formula; space group; case; theory; remark; magnetic moment [μB per atom]; measured
Heusler-type Mn3Si; -; +1% uniaxial strain along [111], other dimensions held; GGA-PBEsol; doubtful; 0.26; -
tetragonal Fe2Rh5Pt; I4/mmm; +3% biaxial strain in the (001) plane; TPSS; -; 1.00; -
rhombohedral CaFeSb2O6; R3; -; GGA-PBEsol; -; 0.40; -
tetragonal MnSn2; I4/mmm; -; WC; not the ground state; 1.11; -
TaMnIrRh; I-4m2; -; PBEsol+SOC; -; 0.00; -
CoAg2Ni6Cu6; Fmm2; at 2 GPa; r²SCAN; -; 0.37; -
tetragonal FePt4PdAs; P4/mmm; -; r²SCAN; -; 0.00; -
tetragonal Ti2Fe2Ir2SnAl; P-4m2; -3% uniaxial strain along [110]; r²SCAN; -; 0.13; -
orthorhombic Ca2CoZn2; Immm; on the lattice of Ca2PdZn2; DFT-LDA; -; 0.00; -
cubic MnGa4; Im-3m; -; LDA (VWN); not the ground state; 0.09; -
CrAs2; Pnn2; at 10 GPa; MN12-SX; -; 0.00; -
murdochite-type Mg6MnO8; -; -; LDA+U; -; 0.20; -
β-O; R-3m; at 1.5 GPa; optB88-vdW; -; 1.00; -
cubic Ti5Ru3; Im-3m; -; HSE; -; 0.39; -
hexagonal Fe4ZnGaN2; P-6m2; -; GGA-PBEsol; doubtful: it relaxed to a cell whose proportions differ from the given one's by over 8%; 0.32; -
PtNi; Pmmn; +2% uniaxial strain along [001]; DFT-LDA; -; 0.42; unstrained Ni0.5Pt0.5 (alloy, Fm-3m): saturation moment per atom = 0.22 μB (average moment per atom)
tetragonal ScCrFe2C; P4/mmm; -; DFT-LDA; -; 0.41; -
tetragonal Os4FeGa5; P4/mmm; -; GGA-PBEsol; -; 0.10; -
hexagonal NpCl3; P6_3/m; +1% uniaxial strain along [0001]; HSE; -; 1.00; -
trigonal RuAg3Co2; P3m1; -; GGA-PBEsol; -; 0.55; -
rhombohedral Ca2Co3Au; R-3m; -; HSEsol; -; 0.74; -
NbVI6; P-31m; -; HSE06+D3(BJ); -; 0.25; -
triclinic Sr3LaTa2Fe2O12; P1; spins alternating (001) planes; GGA-PBEsol; -; 0.00; -
monoclinic K3CeAs2S8; P2_1/c; on the lattice of K3CeP2S8; MVS; -; 0.07; -